Computed values

Crystal  Space group  Case  Theory  Remark  Result  measured
willemite-II Si3N4  I-43d  -  LAK  -  calculated band-gap energy 5.18 eV  Si3N4 (amorphous): band gap = 5.0 eV (298 K)
AsGaInN  R3m, #160  -  PET-MAD-S 1.6 (machine-learned potential)  -  average volume per atom 19.0 Å³ per atom  -
Al₂GaLuO₆  R3, #146  -  DFT (PBE)  -  formation energy from the elements -2.83 eV per atom  -
TaNbC2  P-6m2  at 3 GPa  r2SCAN+rVV10  -  average volume per atom 11.1 Å³ per atom  -
ordered Ga₀.₅In₀.₅N  P4/mmm, #123  -  LDA+SOC  -  density of states at the Fermi level 0.150 states/eV per atom; mean magnitude of the group velocity on the Fermi surface 3.028 10⁵ m/s  -
ordered In₀.₂₅Ga₀.₇₅Se₀.₅S₀.₅  P3m1, #156  +2% uniaxial strain parallel to [112̄0]  PBE+D3(BJ)  -  cell length a 3.751 Å; lattice parameter c 15.87 Å; D_calc 4.630 g/cm^3; mean nearest-neighbour distance 2.463 Å; min. In–1NN distance 2.600 Å; longest In–X distance (X = first-shell neighbor) 2.615 Å  -
Hf₂O₈VW  Cmmm, #65  -  WC  -  average volume per atom 11.7 Å³ per atom  -
ordered Sn₀.₅Ge₀.₂₅Si₀.₂₅O₂  P2/m, #10  ε_biax = -1% in the (001) plane  r2SCAN+D3(BJ)  -  calculated min. direct gap 2.559 eV  -
Ge₂Hf₂NiPt  P4̄m2, #115  -  r2SCAN+rVV10  doubtful: it includes the strain energy of another functional's geometry  formation energy from the elements -0.94 eV per atom  -
Zr2MnCoSe2  R3m  -  DFT-LDA  doubtful: it includes the strain energy of another functional's geometry  formation energy from the elements -0.60 eV per atom  -
CuTe₂Y  P3m1, #156  ε_biax = +1.2% in the (101̄0) plane  DFT (PBEsol)  -  calculated band-gap energy 0.34 eV  unstrained CuTe2Y (low-temperature trigonal, P-3m1): band gap = 0.6 eV (ceramic)
Ti2N2O  Imm2  on the lattice of Ge2N2O  PBE+U  -  conduction-band effective mass 0.57 m_0  -
ordered Sn₀.₂₅Si₀.₇₅O₂  C2, #5  -1.5% uniaxial strain parallel to [010]  DFT (PBEsol)  -  cell length a 7.220 Å; b lattice parameter 7.068 Å; lattice parameter c 7.235 Å; D_calc 2.977 g/cm^3; mean nearest-neighbour distance 1.652 Å; min. O–1NN distance 1.619 Å  -
Pb₂Se₃Sn  Fmmm, #69  -  r2SCAN0  doubtful: it includes the strain energy of another functional's geometry  energy difference ΔE with respect to the P2/m ordered configuration -0.394 meV per atom  -
MoN₂O₂Ti  C2/m, #12  -  DFT (PBE)  -  average volume per atom 12.9 Å³ per atom  -
Na2WO4  Fd-3m  -  DFT (PBE)  -  average volume per atom 14.1 Å³ per atom  volume = 13.59 Å³/atom (298 K, diffraction)
ZrTiSe4  -  sheet, -1.6% biaxial strain in its plane  PET-OMat-S (machine-learned potential)  -  strain energy 4.395 meV per atom; mean in-plane stress (σ_xx + σ_yy)/2 (negative in compression) -1.165 N/m  -
ZrWSn2Se4S4  C2/m  -  DFT (PBE)  -  calculated band-gap energy 0.00 eV  -
ZnHgSSe  R3m  -  Stillinger-Weber (force field)  without LO-TO splitting  maximum zone-center phonon frequency (no LO-TO splitting) 408 cm-1  -
O₂Si  P6₂22, #180  -  r2SCAN+D3(BJ)  doubtful: it includes the strain energy of another functional's geometry  formation energy from the elements -3.06 eV per atom  O2Si (phase not stated): formation enthalpy = -910.9 kJ/mol (298 K)
AlAs₃In₂  Cc, #9  ε_biax = -2% in the (010) plane  DFT (PBEsol)  -  longest As–X distance (X = first-shell neighbor) 2.628 Å; relative change in the (010) interplanar spacing 1.504 %  -
Sn5Cd3O8  Cm  +1.2% biaxial strain in the (001) plane  DFT-LDA  -  calculated band-gap energy 0.25 eV  -
S₂Se₂WZr  P3m1, #156  -  DFT (PBE)  -  D(E) averaged from about 0.2 eV below to about 0.2 eV above E_F 0.324 states/eV per atom  -
NbS₃TeW  P3m1, #156  +1.6% equibiaxial strain in (0001), other strain components zero  rev-vdW-DF2  -  D(E) averaged from about 0.2 eV below to about 0.2 eV above E_F 0.482 states/eV per atom  -